Computed values

monoclinic BaSr4Te5 [C2/m]
functional: r2SCAN
volume: 38.9 A^3/atom

tetragonal CdZnSSe [P-4m2]
functional: PET-MAD-S 1.6 (machine-learned potential)
ΔE_f: -0.85 eV/atom

hexagonal AlCu [P6/mmm], +1.2% uniaxial strain along [1-100]
functional: EAM (force field)
volume: 14.9 A^3/atom
expt.: unstrained AlCu (C2/m): volume = 14.03 Å³/atom (diffraction)

orthorhombic NiRh3Al6 [Amm2]
functional: r2SCAN
crystal density: 6.539 g/cm³
mean nearest-neighbor separation: 2.536 Å
lattice constant a: 4.363 Å
b-axis length: 4.363 Å
lattice constant c: 14.12 Å
average bond length from Ni to its 8 closest atoms: 2.565 Å

monoclinic HfTi2O6 [C2]
functional: PBEsol
average high-frequency dielectric constant: 5.379
static refractive index n(0) averaged over directions: 2.319

monoclinic MoP2 [C2/m]
functional: HISS
θ_D^el: 663.5 K

rhombohedral Ti2InN [R-3m]
functional: r2SCAN
remark: doubtful: two programs disagree under PBEsol
ρ_0λ averaged over transport directions: 16.81 10⁻¹⁶ Ω m²
in-plane ρλ product: 18.76 10⁻¹⁶ Ω m²

tetragonal AgHg2AlTe4 [I-42m], at 1.5 GPa
functional: PBEsol
lowest zone-center optical phonon frequency (negative if imaginary): 19.29 cm⁻¹

LaAuAl5 [P4/mmm]
functional: r2SCAN
ΔE_f: -0.34 eV/atom

tetragonal B2PAs [P-4m2], at 12 GPa
functional: LDA
remark: doubtful
static ε_r: 9.7

TaMn4Ru [F-43m], +2% biaxial strain in the (111) plane, other dimensions held
functional: MACE-MPA-0 (machine-learned potential)
lowest zone-center optical phonon frequency (negative if imaginary): -32.31 cm⁻¹

rhombohedral Ga2AlB2P5 [R3m]
functional: r2SCAN
direction-averaged hole mass m_h (harmonic mean): 0.291 m_0